Calculated properties

## Mg₈Hg₈Si₁₆SbAs₃₁ (P1)
r²SCANh results
theoretical Eg^SOC: 1.49 eV
mass per unit volume: 5.14 g/cc
energy relative to the most stable decomposition products: 19 meV per atom

## Ni13Zn3 (I4/mmm)
DFT (r2SCAN) results
modulus of rigidity: 86 GPa
Young's modulus (Y): 226 GPa

## Fe₅Ge₂ (C2/m), double counting: fixed, kelvin: 600
r²SCAN+DMFT at 600 K with a fixed double counting results
relative DMFT spectral weight of the magnetic ions at the poorer gap edge (taken as 0 for no gap or a gap set by a wide band): 0.00 %

## Al2WO6 (P42/mnm)
r²SCAN+U results
modulus of rigidity: 146 GPa
Young's modulus (Y): 364 GPa

## CoTi₂O₅ (Cmc2₁)
r²SCAN+U results
maximum atomic magnetic moment μ_max: 2.53 μ_B
spontaneous magnetization: 0.00 T
lowest energy among non-FM spin configurations, referenced to FM: -26 meV per magnetic atom

## CaBeO₂ (P3₁21)
hybrid DFT (HSE06) results
theoretical band gap: 6.88 eV

## Y3InN2 (P63/mmc)
r²SCAN+rVV10 results
incompressibility: 110 GPa

## WNi₄ (I4/m)
DFT (r2SCAN) results
incompressibility: 263 GPa

## BaGeO3 (P212121)
DFT (r2SCAN) results
energy separation to the next conduction band at the CBM: 1.23 eV
closest approach in energy of the top valence band to the next lower band around the VBM: 0.00 eV
effective hole mass mh* along the direction of smallest mass: 4.80 m0
mh* along the heaviest direction: 10.2 m0
magnitude of the exchange splitting of the valence band edge: 0.00 eV
energy separation between the highest and second-highest valence bands at the VBM k-point: 0.00 eV

## SrAg₂Si₂ (I4/mmm)
DFT (r2SCAN) results
modulus of rigidity: 47 GPa
Young's modulus (Y): 117 GPa

## YCu₂Te₃ (C2/m), (10-1) surface plane
r²SCAN+rVV10 results
surface energy: 0.39 J m-2

## HgCN2 (P21/c)
r²SCAN+rVV10 results
magnetic moment per atom: 0.00 μB/atom

## PbCu2SiS4 (P3221), (10-12) surface
DFT (r2SCAN) results
surface energy: 0.44 J m-2

## Rb₈Na₁₆TaSb₇Se₃₂ (I-42m)
HSEsol results
magnetic moment per atom: 0.00 μB/atom

## T-phase BiFeO₃
r²SCAN+U results
V/N: 13.3 Å³/atom
expt.: BiFeO3 (R3c): volume = 12.40 Å³/atom (10 K, diffraction)

## CaPtGa₃ (I4mm)
DFT (r2SCAN) results
theoretical band gap: 0.00 eV

## Tc₃Pd (P6₃/mmc)
DFT (r2SCAN) results
V/N: 14.3 Å³/atom

## ThIr₃ (Pm-3m)
DFT (r2SCAN) results
mass per unit volume: 19.03 g/cc
energy relative to the most stable decomposition products: 120 meV per atom
E_coh: 7.43 eV atom⁻¹
total density of states (TDOS) at EF: 0.58 per eV per atom

## CsHf₂(AsO₄)₃ (R-3c)
r²SCAN+rVV10 results
magnetic moment per atom: 0.00 μB/atom

## NaMg₃₂Pt₁₆Sn₁₅ (Fmm2)
DFT-PBEsol results
V/N: 19.4 Å³/atom

## Hf₄CuSi₄ (C2/m)
r²SCAN+rVV10 results
magnetic moment per atom: 0.00 μB/atom

## ScSi₂ (I4₁/amd)
DFT (r2SCAN) results
incompressibility: 100 GPa

## Y2S (P4/nmm)
DFT (r2SCAN) results
mass per unit volume: 4.49 g/cc
energy relative to the most stable decomposition products: 11 meV per atom
E_coh: 5.24 eV atom⁻¹
total density of states (TDOS) at EF: 0.34 per eV per atom

## Zr₄InC₃ (P6₃/mmc)
DFT (r2SCAN) results
incompressibility: 160 GPa